DFT results

Q: What does DFT-r2SCAN give for Pd substituting for Ni in Ca2NiN2 (I4/mmm) (1 in 6)?
A: The lattice parameter a is 3.558 Å, the unit cell dimension c is 12.16 Å, the ⟨d⟩ from the doped site to its 2 NNs is 1.917 Å and the ΔV_atom/V_atom is 0.744 %.

Task: estimate the DFT-r2SCAN result for Pd5AgZn4 (P4/mmm, No. 123).
Answer: lattice parameter a 2.913 Å, unit cell dimension c 16.89 Å, ρ_calc 10.44 g/cc, average distance from each atom to its closest neighbor 2.631 Å and separation of the closest pair of atoms 2.578 Å

Task: estimate the DFT-r2SCAN result for Pd2AuZn (P4/mmm, No. 123).
Answer: lattice parameter a 4.106 Å, unit cell dimension c 3.615 Å, ρ_calc 12.94 g/cc, average distance from each atom to its closest neighbor 2.735 Å and mean Pd–neighbor distance (12 nearest neighbors) 2.792 Å

Task: estimate the DFT-r2SCAN result for LaRu2Al2B (P4/mmm, No. 123).
Answer: lattice parameter a 4.214 Å, unit cell dimension c 5.672 Å, ρ_calc 6.690 g/cc, average distance from each atom to its closest neighbor 2.374 Å and mean Al–neighbor distance (6 nearest neighbors) 2.640 Å
In experiments on it, a = 4.21, c = 5.661 Å (295 K, diffraction).

Task: estimate the DFT-r2SCAN result for YCo2Si2 (I4/mmm, No. 139).
Answer: lattice parameter a 3.853 Å, unit cell dimension c 9.718 Å, ρ_calc 6.053 g/cc, average distance from each atom to its closest neighbor 2.404 Å and separation of the closest pair of atoms 2.254 Å
Experimentally, it has a = 3.888, c = 9.734 Å (powder, X-ray diffraction).

Q: What does DFT-r2SCAN give for the point defect Ta_Sr (site 1 of 2) in Sr3SbO6 (R-3, No. 148) (1 out of 12)?
A: The lattice parameter a is 5.917 Å, the unit cell dimension c is 14.42 Å, the ⟨d⟩ from the doped site to its 6 NNs is 2.015 Å and the ΔV_atom/V_atom is -5.679 %.

Q: What does DFT-r2SCAN give for the point defect Ag_Cu in NbMo4Pt2Cu (P-4m2, No. 115) (1 out of 4)?
A: The lattice parameter a is 4.952 Å, the unit cell dimension c is 5.056 Å, the ⟨d⟩ from the doped site to its 14 NNs is 2.906 Å and the ΔV_atom/V_atom is 0.882 %.

Q: What does DFT-PBEsol give for the point defect In_Al (site 2 of 3) in RuCo2Ni3Al6 (P2/m, No. 10) (4.17% In-doped)?
A: The lattice parameter a is 6.343 Å, the lattice parameter b is 2.946 Å, the unit cell dimension c is 8.082 Å, the ⟨d⟩ from the doped site to its 14 NNs is 2.729 Å and the ΔV_atom/V_atom is 1.255 %.

Q: What does DFT-r2SCAN give for LaCoSi3 (I4mm)?
A: The lattice parameter a is 4.166 Å and the unit cell dimension c is 9.634 Å.

Q: What does DFT-HSE06 give for BeHg2Te3 (Cmc2_1, No. 36)?
A: The lattice parameter a is 13.17 Å, the lattice parameter b is 7.622 Å, the unit cell dimension c is 7.213 Å, the ρ_calc is 7.273 g/cc, the average distance from each atom to its closest neighbor is 2.570 Å and the separation of the closest pair of atoms is 2.438 Å.

Q: What does DFT-r2SCAN give for ZnS (Cm, No. 8)?
A: The lattice parameter a is 6.596 Å, the lattice parameter b is 3.807 Å and the unit cell dimension c is 15.75 Å.

Task: estimate the DFT-r2SCAN result for Pd substituting for Co (site 2 of 4) in Zr3Co8In (P3m1) (1 in 24).
Answer: lattice parameter a 4.886 Å, unit cell dimension c 8.178 Å, ⟨d⟩ from the doped site to its 6 NNs 2.581 Å and ΔV_atom/V_atom 1.073 %

Q: What does DFT-r2SCAN give for Mg2NiAg (Fm-3m, No. 225)?
A: The lattice parameter a is 6.332 Å.

Task: estimate the DFT-PBEsol result for the point defect Nb_Mo (next to 6 Ge and 4 Si) in WMo2Ge3Si3 (Cm, No. 8) (1 out of 6).
Answer: lattice parameter a 8.662 Å, lattice parameter b 3.252 Å, unit cell dimension c 9.773 Å, ⟨d⟩ from the doped site to its 10 NNs 2.681 Å and ΔV_atom/V_atom 0.849 %

Q: What does DFT-PBEsol give for Cs2AgIrCl6 (Fm-3m, No. 225)?
A: The lattice parameter a is 10.05 Å.

Task: estimate the DFT-r2SCAN result for WNi3 (P63/mmc).
Answer: lattice parameter a 5.040 Å, unit cell dimension c 4.239 Å, ρ_calc 12.82 g/cc, average distance from each atom to its closest neighbor 2.513 Å and separation of the closest pair of atoms 2.510 Å

Q: What does DFT-r2SCAN give for the point defect Zr_Ta in TaNi2Al5 (I4/mmm, No. 139) (1 out of 5)?
A: The lattice parameter a is 3.950 Å, the unit cell dimension c is 14.22 Å, the ⟨d⟩ from the doped site to its 12 NNs is 2.864 Å and the ΔV_atom/V_atom is 0.973 %.

Task: estimate the DFT-r2SCAN result for the point defect Mn_Mo in Nb3Mo2 (I4/mmm, No. 139) (1 out of 10).
Answer: lattice parameter a 3.217 Å, unit cell dimension c 16.17 Å, ⟨d⟩ from the doped site to its 8 NNs 2.742 Å and ΔV_atom/V_atom -1.050 %

Task: estimate the DFT-r2SCAN result for SrRuSi3 (I4mm, No. 107).
Answer: lattice parameter a 4.226 Å and unit cell dimension c 10.16 Å

Q: What does DFT-HSE06 give for CoPSe (Pca21)?
A: The lattice parameter a is 5.556 Å, the lattice parameter b is 5.590 Å, the unit cell dimension c is 5.549 Å, the ρ_calc is 6.510 g/cc, the average distance from each atom to its closest neighbor is 2.257 Å and the separation of the closest pair of atoms is 2.244 Å.
When CoPSe (pyrite type, high-pressure modification, Pa-3) is measured, the density is 6.29 g/cm³ (298 K, X-ray density).

Q: What does DFT-r2SCAN give for In substituting for Zr in Rb2ZrCl4Br2 (C2/m) (1 in 4)?
A: The lattice parameter a is 12.65 Å, the lattice parameter b is 7.406 Å, the unit cell dimension c is 7.406 Å, the ⟨d⟩ from the doped site to its 6 NNs is 2.570 Å and the ΔV_atom/V_atom is -0.894 %.

Q: What does DFT-r2SCAN give for the point defect Ga_Si in Mn5Si3 (P6_3/mcm, No. 193) (1 out of 12)?
A: The lattice parameter a is 6.982 Å, the unit cell dimension c is 4.840 Å, the ⟨d⟩ from the doped site to its 11 NNs is 2.588 Å and the ΔV_atom/V_atom is 16.96 %.

Task: estimate the DFT-r2SCAN result for the point defect Sn_Hf (site 2 of 2) in Hf5NbN6 (R32, No. 155) (20% Sn-doped).
Answer: lattice parameter a 5.528 Å, unit cell dimension c 16.52 Å, ⟨d⟩ from the doped site to its 6 NNs 2.477 Å and ΔV_atom/V_atom 6.110 %

Task: estimate the DFT-r2SCAN result for the point defect Ni_Ru (next to 1 Ag, 7 Al, 2 Co and 4 Ru) in Ru3CoAgAl5 (Cm, No. 8) (1 out of 9).
Answer: lattice parameter a 14.51 Å, lattice parameter b 3.082 Å, unit cell dimension c 6.361 Å, ⟨d⟩ from the doped site to its 14 NNs 2.777 Å and ΔV_atom/V_atom -0.296 %